Compound, Symmetry, System, Functional, Remark, Result, measured
Si7CGe6, R3, "neutral point defect F_i, 28 atoms per supercell", r²SCAN, doubtful, theoretical maximum bandgap in the neighbourhood of the Fermi energy 0.654 eV, -
ScAuO3, Cmmm, "point defect Zn_Au (site 2 of 2), 1 of 6 replaced", LC-ωPBE, doubtful, theoretical maximum bandgap in the neighbourhood of the Fermi energy 5.938 eV, -
CdIn2O4, I4_1/amd, "point defect Mg_Cd, 1 of 4 replaced", HISS, -, theoretical maximum bandgap in the neighbourhood of the Fermi energy 3.811 eV; theoretical electronic gap between occupied and empty levels 3.811 eV, -
In3Ga2AlAs6, Pmm2, "neutral point defect Al_Ga, 24 atoms per supercell", HSE06, -, theoretical maximum bandgap in the neighbourhood of the Fermi energy 1.080 eV; theoretical electronic gap between occupied and empty levels 1.080 eV, -
K3NbSe2Te2, Fmm2, "neutral point defect V_K (next to 4 Se and 2 Te), 32 atoms per supercell", GGA-PBEsol, -, theoretical maximum bandgap in the neighbourhood of the Fermi energy 1.307 eV; theoretical electronic gap between occupied and empty levels 0.000 eV, -
Rb2MgMnF6, P4/mmm, "point defect Zn_Mg, 1 of 4 replaced", GGA-PBEsol, not the ground state, theoretical maximum bandgap in the neighbourhood of the Fermi energy 1.951 eV; theoretical electronic gap between occupied and empty levels 1.951 eV, -
delafossite CuGaO2, R-3m, "point defect Na_Ga, 7.69% Na doping", HSE06, -, theoretical maximum bandgap in the neighbourhood of the Fermi energy 1.572 eV; theoretical electronic gap between occupied and empty levels 0.059 eV; total spin magnetic moment of the cell 2 μB; maximum atom-resolved spin moment 0.303 μB, "undoped CuGaO2 (R-3m): band gap = 2.55 eV (powder, optical absorption)"
Ba5Nb4O15, P-3m1, "Co substituting for Nb (3-fold site), 1 in 4", HSE06, doubtful, theoretical maximum bandgap in the neighbourhood of the Fermi energy 1.032 eV, "undoped Ba5Nb4O15 (P-3m1): band gap = 3.91 eV (powder, diffuse reflectance onset)"
PbBPO5, P3121, "neutral Li interstitial, 24-atom cell", r²SCAN, -, theoretical maximum bandgap in the neighbourhood of the Fermi energy 3.207 eV; theoretical electronic gap between occupied and empty levels 0.708 eV, -
cubic perovskite SrTiO3, -, "point defect Si_Ti, 1 of 8 replaced", GGA-PBEsol, -, theoretical maximum bandgap in the neighbourhood of the Fermi energy 1.835 eV; theoretical electronic gap between occupied and empty levels 1.835 eV, "undoped SrTiO3 (Pm-3m): band gap = 3.2 eV (powder, photoelectrochemical photocurrent spectrum)"
chalcostibite CuSbS2, -, -, TASK, -, theoretical maximum bandgap in the neighbourhood of the Fermi energy 1.259 eV; theoretical electronic gap between occupied and empty levels 1.259 eV, band gap = 1.5 eV (approximate)
rutile GeO2, P42/mnm, -, SG4, -, theoretical maximum bandgap in the neighbourhood of the Fermi energy 1.615 eV; theoretical electronic gap between occupied and empty levels 1.615 eV, band gap = 4.6 eV (rutile)
LaTaN2O, Pmc2_1, "point defect Si_N (6-fold site), 1 of 16 replaced", HSE12s, -, theoretical maximum bandgap in the neighbourhood of the Fermi energy 1.072 eV; theoretical electronic gap between occupied and empty levels 1.072 eV; total spin magnetic moment of the cell 1 μB; maximum atom-resolved spin moment 0.277 μB, "undoped LaTaN2O (alloy, C2/m): band gap = 1.9 eV (optical measurement)"
BaBiBO4, C2/m, "neutral point defect O_i, 42 atoms per supercell", TASK, -, theoretical maximum bandgap in the neighbourhood of the Fermi energy 4.129 eV; theoretical electronic gap between occupied and empty levels 4.129 eV, -
Y3RuO7, C222_1, "point defect Lu_Y (6-fold site), 1 of 12 replaced", HSE06, not the ground state, theoretical maximum bandgap in the neighbourhood of the Fermi energy 2.118 eV; theoretical electronic gap between occupied and empty levels 2.118 eV; total spin magnetic moment of the cell 12 μB; maximum atom-resolved spin moment 1.860 μB, -
ReOF2, -, "neutral point defect V_O in a sheet, 32 atoms per supercell", HSE06, -, theoretical maximum bandgap in the neighbourhood of the Fermi energy 0.673 eV; theoretical electronic gap between occupied and empty levels 0.673 eV, -
Cu3V2O8, P21/c, "Mn substituting for Cu (site 1 of 2), 1 in 6", PBE0-1/3, not the ground state; doubtful, theoretical maximum bandgap in the neighbourhood of the Fermi energy 3.059 eV, undoped Cu3V2O8 (phase not stated): band gap = 2.28 eV (hydrothermal synthesis with PVP)
GaAl5PAs5, Pmm2, "neutral point defect V_As (site 2 of 5), 24 atoms per supercell", HSE06, -, theoretical maximum bandgap in the neighbourhood of the Fermi energy 1.008 eV; theoretical electronic gap between occupied and empty levels 0.000 eV, -
Sn2HfSiO6, R3, "neutral point defect Sn_i, 40 atoms per supercell", LDA, -, theoretical maximum bandgap in the neighbourhood of the Fermi energy 1.352 eV; theoretical electronic gap between occupied and empty levels 0.000 eV, -
wurtz-stannite MgCu2SiS4, -, "point defect Sb_S (site 2 of 3), 1 of 16 replaced", HSE06, -, theoretical maximum bandgap in the neighbourhood of the Fermi energy 1.304 eV; theoretical electronic gap between occupied and empty levels 0.772 eV; total spin magnetic moment of the cell 1 μB; maximum atom-resolved spin moment 0.220 μB, "undoped MgCu2SiS4 (Pmn21): band gap = 3.2 eV (powder, UV/Vis/NIR diffuse reflectance)"
Li3NbO4, I-43m, "vanadium at the niobium position, 1 of 4 replaced", HSE06, -, theoretical maximum bandgap in the neighbourhood of the Fermi energy 4.422 eV; theoretical electronic gap between occupied and empty levels 4.422 eV, -
MgO, P3m1, "N substituting for O (site 4 of 6), 1 in 24", DD-RSH-CAM, doubtful, theoretical maximum bandgap in the neighbourhood of the Fermi energy 4.994 eV, "undoped MgO (rocksalt, Fm-3m): band gap = 7.5 eV (direct)"
Ag2CrGaF8, Cmmm, "neutral point defect V_F (next to 1 Ga), 24 atoms per supercell", HSE06, "doubtful: the moment doesn't fit the electron count, so bands are partly filled on this k-mesh", theoretical maximum bandgap in the neighbourhood of the Fermi energy 2.563 eV; theoretical electronic gap between occupied and empty levels 0.000 eV; total spin magnetic moment of the cell 6 μB; maximum atom-resolved spin moment 2.556 μB, -
rhombohedral MoS2, -, "point defect Sb_S (site 2 of 2), 1 of 32 replaced", HSE06+D3(BJ), -, theoretical maximum bandgap in the neighbourhood of the Fermi energy 1.152 eV; theoretical electronic gap between occupied and empty levels 0.000 eV, -
AlSeI, C2/m, "Cl substituting for I, 1 in 12", HISS, -, theoretical maximum bandgap in the neighbourhood of the Fermi energy 3.139 eV; theoretical electronic gap between occupied and empty levels 3.139 eV, -
Rb2ZnPo2, Ibam, "neutral point defect V_Po, 30 atoms per supercell", r²SCAN, -, theoretical maximum bandgap in the neighbourhood of the Fermi energy 1.379 eV; theoretical electronic gap between occupied and empty levels 1.379 eV, -
Ga2S2Te, I4_1md, "point defect Ir_Ga, 1 of 12 replaced", HSEsol, doubtful, theoretical maximum bandgap in the neighbourhood of the Fermi energy 1.018 eV, -
Zn6S5Se, P31m, "neutral point defect V_Zn (site 1 of 3), 36 atoms per supercell", HSE06, -, theoretical maximum bandgap in the neighbourhood of the Fermi energy 3.217 eV; theoretical electronic gap between occupied and empty levels 0.000 eV, -
triclinic BiNbO4, -, "point defect Ru_Nb (site 1 of 2), 1 of 4 replaced", HSE06, -, theoretical maximum bandgap in the neighbourhood of the Fermi energy 1.990 eV; theoretical electronic gap between occupied and empty levels 1.990 eV; total spin magnetic moment of the cell 3 μB; maximum atom-resolved spin moment 1.623 μB, "BiNbO4 (P-1): optical gap = 3.36 eV (at an unstated temperature, by diffuse reflectance, on a polycrystal)"
Sc2Zn2O5, R3m, "neutral O vacancy (site 5 of 5), 36-atom cell", HSE06, -, theoretical maximum bandgap in the neighbourhood of the Fermi energy 2.373 eV; theoretical electronic gap between occupied and empty levels 2.373 eV, -
Rb2LiAlH6, P-3m1, "neutral point defect Al_Li, 60 atoms per supercell", LDA, -, theoretical maximum bandgap in the neighbourhood of the Fermi energy 1.515 eV; theoretical electronic gap between occupied and empty levels 0.054 eV, -
In3GaP4, Pm, -, HSE06, -, theoretical maximum bandgap in the neighbourhood of the Fermi energy 1.448 eV; theoretical electronic gap between occupied and empty levels 1.448 eV, "In0.75Ga0.25P (P63mc): band gap = 1.6 eV (nanostructure, 10 K, photoluminescence assigned to band-to-band emission)"